Calculated properties

Task: estimate the r²SCAN+rVV10 result for Fe₂S₃N (space group C2/m) (C2/m site ordering, fraction of unlike pairs = 50%).
Answer: ΔH_f -0.26 eV per atom

Q: What does r²SCAN0 give for Pb₃SnZnTe₅ (space group R3m) (remark: doubtful)?
A: The theoretical lowest direct bandgap is 1.390 eV.

Q: What does rSCAN give for strontium metasilicate (space group Pm3̄m) (biaxially strained by -0.5% in the (001) plane) (remark: doubtful)?
A: The orientationally averaged effective hole mass (harmonic average) is 0.915 mₑ.

Task: estimate the SevenNet-l3i5 (machine-learned potential) result for Ba₇In₃O₂ (space group Cmmm).
Answer: bulk modulus B_0 27 GPa

Task: estimate the DFT-HSE06 result for Ni7Cu2 (space group P-31m) (at 8 GPa) (remark: doubtful: the cells may be in different spin or electronic states, so their differences needn't come from the stated change).
Answer: magnetization M 0.60 μB/atom

Task: estimate the HSE03+SOC result for Sr2PdPtAu2Al4 (space group Amm2) (on the lattice of Ca2PdPtAu2Al4).
Answer: theoretical band-gap energy 0.00 eV

Task: estimate the GLLB-SC result for BeCd₃S₄ (space group I4̄2m).
Answer: average electron effective mass 0.22 mₑ

Task: estimate the AM05 result for YIrH₆ (space group R3̄m).
Answer: theoretical lowest direct bandgap 2.521 eV

Q: What does DFT-PBEsol give for D019 Fe3Ga (space group P63/mmc) (-2% biaxial strain in the (0001) plane)?
A: The out-of-plane strain ε_⊥ for the (0001) orientation is 1.094 %.

Task: estimate the r²SCAN+SOC result for CeAg₃As₂ (space group P3̄m1).
Answer: DOS within ~0.2 eV of E_F 1.011 states/eV per atom, largest local spin magnetic moment μ_spin 0.905 μ_B and magnitude of the largest atomic orbital magnetic moment 0.364 μ_B

Q: What does WC give for antiperovskite Ba3SnO (space group Pm-3m) (+3% biaxial strain in the (001) plane)?
A: The theoretical band-gap energy is 0.00 eV.

Task: estimate the DFT-PBEsol result for ZnPb₃Se₂Te₂ (space group R3m).
Answer: ΔH_f -0.37 eV per atom

Task: estimate the DFT (LDA) result for Pt₅Cu (space group Amm2) (remark: doubtful: it includes the strain energy of another functional's geometry).
Answer: ΔH_f 0.03 eV per atom

Q: What does r²SCAN+rVV10 give for N-niobium pentoxide (biaxially strained by -2.4% in the (001) plane) (remark: doubtful: the cell isn't fully relaxed)?
A: The average volume per atom is 13.5 Å3/atom.
Measurements on unstrained Nb2O5 (C2/c) find a volume of 11.91 Å³/atom (diffraction).

Q: What does GW (G0W0 from r²SCAN) give for scandium oxide (space group Pbca) (biaxially strained by +1.2% in the (100) plane)?
A: The theoretical band-gap energy is 6.24 eV.
When unstrained Sc2O3 (Ia-3) is measured, the band gap is 6.0 eV (approximate).

Task: estimate the HSE06+BSE result for Na₂ScBiSe₂S₂ (space group P2/m).
Answer: median energy of optical transitions 4.363 eV

Task: estimate the PET-OMAD-S (machine-learned potential) result for Sn₂Ge₅S₇ (space group R3̄m).
Answer: bulk modulus B_0 67 GPa

Q: What does r²SCANh give for ordered CdSnAs₀.₅Sb₁.₅ (space group C2) (biaxially strained by -1.5% in the (100) plane)?
A: The theoretical lowest direct bandgap is 0.222 eV.

Task: estimate the DFT-r2SCAN result for anti-ThCr2Si2-type La₂BiO₂.
Answer: unit cell dimension a 4.074 Å, c lattice constant 14.22 Å, ρ 7.301 g/cm³ and average nearest-neighbor distance ⟨d_NN⟩ 2.639 Å
In the lab, it shows a = 4.084 Å (powder).

Q: What does PBEsol+DMFT give for RuCo₂NiGe₂ (space group P3m1)?
A: The max. long-lived d moment (PM state) is 0.297 μ_B, the largest instantaneous d-electron local moment is 1.433 μ_B and the quasi-particle mass in units of the bare band mass is 1.626.

Task: estimate the OFR2 result for La2PtAu (space group Pmc21).
Answer: DOS within ~0.2 eV of E_F 0.826 states/eV per atom

Q: What does DFT-HSE06 give for CaAgAuGeS₄ (space group C2)?
A: The average electron effective mass is 0.31 mₑ.

Task: estimate the DFT-r2SCAN result for Ru₅Ni₂Sn₄ (space group P3m1).
Answer: ΔH_f 0.06 eV per atom

Q: What does v2-sregTM give for La3Y3P2As4 (space group C2) (+1.5% uniaxial strain along [010])?
A: The theoretical band-gap energy is 0.00 eV.